[DFT-PBE] rock-salt NaCl (Fm-3m): enthalpy of formation = -1.84 eV atom⁻¹; vs experimental value: formation enthalpy -411 kJ/mol (298 K, thermochemical table)
[BEEF-vdW] cubic Laves phase ZrZn2: spin moment at the Zr site = 0.56 Bohr magnetons
[LAK] MnP-type cobalt monophosphide: net spin moment = 0.17 μB/atom
[vdW-DF3-opt2] Sc5Ge3 (P63/mcm, #193): average volume per atom = 19.8 Å³ per atom
[BEEF-vdW] scheelite-type calcium molybdenum oxide (I41/a, #88): enthalpy of formation = -2.60 eV atom⁻¹; vs experimental value: formation enthalpy -1541.4 kJ/mol (single crystal, 298 K)
[MS2] USi3 (uranium trisilicide) (Pm-3m, #221): enthalpy of formation = -0.16 eV atom⁻¹; vs experimental value: formation enthalpy -31.6 kcal/mol (298 K)
[r2SCAN+D3] D03 Fe3Ga: average volume per atom = 12.0 Å³ per atom; vs experimental value: Fe3Ga (Pm-3m): volume 12.67 Å³/atom (diffraction)
[optB86b-vdW] K2Mg(CO3)2 (dipotassium magnesium dicarbonate) (R-3m, #166): second-order elastic constant C33 = 63.8 GPa, second-order elastic constant C44 = 8.7 GPa, second-order elastic constant C66 = 60.1 GPa
[revPBE] Cs2CdGe3Se8 (P212121, #19) (remark: it relaxed far from the starting structure): average volume per atom = 39.7 Å³ per atom; vs experimental value: volume 31.10 Å³/atom (293 K, diffraction)
[PBE+D3] fluorite-type strontium dichloride (Fm-3m, #225): K_0 = 37 GPa; vs experimental value: bulk modulus 36.2 GPa
[LAK] CsCl-type cobalt monoaluminide: rigidity modulus μ of the isotropic aggregate = 125 GPa, polycrystalline Young's modulus E = 286 GPa, isotropic Poisson ratio ν = 0.142, second-order elastic constant C11 = 262 GPa, second-order elastic constant C12 = 68.7 GPa, second-order elastic constant C13 = 68.7 GPa; vs experimental value: Young's modulus 294 GPa (B2)
[DFT-r2SCAN] PbB4O7 (lead tetraborate) (Pmn21, #31): enthalpy of formation = -2.41 eV atom⁻¹; vs experimental value: formation enthalpy -2858 kJ/mol (298 K)
[PBEsol+U] CdCl2-type cobaltous chloride (remark: on the crystal relaxed again in that): ion-clamped dielectric constant = 3.58
[vdW-DF3-opt2] Ni3Sn-type lanthanum trialuminide: enthalpy of formation = -0.47 eV atom⁻¹; vs experimental value: formation enthalpy -176 kJ/mol (powder, direct calorimetry)
[HSE06+D3] YCl3 (yttrium trichloride) (C2/m, #12): a-axis length = 6.817 Å, cell length b = 11.759 Å, cell parameter along the c axis = 6.267 Å, unit cell parameter beta = 111.24 degrees; vs experimental value: a = 6.92, b = 11.94, c = 6.44 Å (diffraction, on the paper's own axes)
[MS2] spinel CdCr2S4 (Fd-3m): average volume per atom = 19.4 Å³ per atom; vs experimental value: volume 19.05 Å³/atom (diffraction)
[r2SCAN+D4] KOH (caustic potash) (P21/c, #14): a-axis length = 5.582 Å, cell length b = 3.956 Å, cell parameter along the c axis = 7.811 Å, unit cell parameter beta = 110.84 degrees; vs experimental value: a = 5.947 Å (77 K, neutron powder diffraction, on the paper's own axes)
[revPBE] Sr2(VO)3(SeO3)5 (Pnma, #62) (remark: it relaxed far from the starting structure): a-axis length = 17.815 Å, cell length b = 10.986 Å, cell parameter along the c axis = 9.369 Å; vs experimental value: a = 16.921, b = 10.644, c = 9.059 Å (293 K, diffraction, on the paper's own axes)
[r2SCAN0] BaZnOS (barium zinc oxysulfide) (Cmcm, #63), at the r²SCAN equilibrium geometry: calculated E_g (direct) = 4.77 eV
[r2SCAN+rVV10] CsLu7S11 (Cmce, #64): a-axis length = 15.157 Å, cell length b = 13.294 Å, cell parameter along the c axis = 18.701 Å; vs experimental value: a = 15.228, b = 13.357, c = 18.777 Å (293 K, diffraction, on the paper's own axes)
[DFT-r2SCAN] PtPb (P63/mmc): average volume per atom = 22.3 Å³ per atom; vs experimental value: volume 21.49 Å³/atom (diffraction)
[SCAN] TlGaTe2 (I4/mcm): average volume per atom = 31.3 Å³ per atom; vs experimental value: volume 30.48 Å³/atom (diffraction)
[revPBE+D3] KBO2 (potassium metaborate) (R-3c, #167): enthalpy of formation = -2.28 eV atom⁻¹; vs experimental value: formation enthalpy -981.6 kJ/mol (298.15 K)
[revTPSS] ErAu2 (I4/mmm, #139): a-axis length = 3.643 Å, cell parameter along the c axis = 8.916 Å; vs experimental value: a = 3.662, c = 8.92 Å (diffraction)